MoVS4, two-dimensional (2D) nanosheet
functional: GGA-PBE
electron work function: 5.97 eV

W, (110) surface plane, 6.7 Å thick layer
functional: GGA-PBEsol
electron work function: 4.93 eV
experimental value: work function = 5.25 eV (bcc, (110) face, thermionic emission)

C54 TiSi2 (space group Fddd), (001) surface plane, 12.8 Å thick layer
functional: PW91
electron work function: 3.69 eV
experimental value: TiSi2 (Fddd): work function = 4.1 eV

PtNiGe2 (space group P21/c), (010) surface, 11.9 Å film
functional: r²SCAN
electron work function: 4.79 eV

Mo2N (space group R-3m), (11-20) surface plane, 4.4 Å thick layer
functional: r²SCAN
electron work function: 3.93 eV
experimental value: Mo2N (phase not stated): work function = 5.33 eV

Al, (0001) thin film, ca. 12 Å thick, outermost aluminum exchanged for indium
functional: revPBE
electron work function: 3.50 eV

Hf5CN4 (space group I4/m), (001) surface plane, 9.1 Å thick layer
functional: GGA-PBE
electron work function: 2.35 eV

MgScGe2 (space group Amm2), (010) surface plane, 8.1 Å thick layer
functional: WC
electron work function: 4.05 eV

LuBi, (001) thin film, ca. 12 Å thick, outermost bismuth exchanged for phosphorus
functional: GGA-PBE
electron work function: 3.60 eV

TiTaSi2 (space group R-3m), (11-20) surface, 3.6 Å film
functional: optB86b-vdW
electron work function: 4.55 eV

L10 CoNi, (110) surface plane, 6.9 Å thick layer
functional: LDA
electron work function: 4.86 eV

Ti3Cr2N5 (space group C2/m), (100) surface plane, 4.2 Å thick layer
functional: GGA-PBEsol
electron work function: 4.67 eV

MnP, (001) thin film, ca. 9 Å thick, outermost phosphorus exchanged for arsenic
functional: r2SCAN+rVV10
remark: doubtful: the cells may be in different spin or electronic states, so their differences needn't come from the stated change
electron work function: 5.25 eV

HfW (space group Cmmm), (100) surface plane, 11.7 Å thick layer
functional: r²SCAN
electron work function: 3.75 eV

NbMo (space group Cmmm), (100) surface plane, 9.7 Å thick layer
functional: GGA-PBEsol
electron work function: 3.56 eV

Pd5AlI2 (space group I4/mmm), two-dimensional (2D) nanosheet, 1L
functional: PBE+D3(BJ)
electron work function: 4.41 eV